{"formula": "Br1 Cl2 V1", "sg": "P1̄", "xc": "r2SCAN+U+rVV10 shifted to the HSE06 gap", "photon energy at which the direct absorption coefficient reaches 1 μm⁻¹ [eV]": 2.89, "theoretical absorption edge offset above Eg [eV]": 0.08, "photon energy at which the direct absorption coefficient reaches 10 μm⁻¹ [eV]": 3.49, "direct optical absorption coefficient α at λ = 589 nm [per μm]": 0.00, "limiting efficiency of a 0.5-micrometre-thick solar cell based on the direct absorption spectrum [%]": 5.3}
{"formula": "yttrium monoselenide (YSe)", "sg": "P6₃/mmc", "xc": "r²SCAN", "mean atomic volume [Å^3/atom]": 24.1, "experimental value": "YSe (Fm-3m): volume = 23.76 Å³/atom (diffraction)"}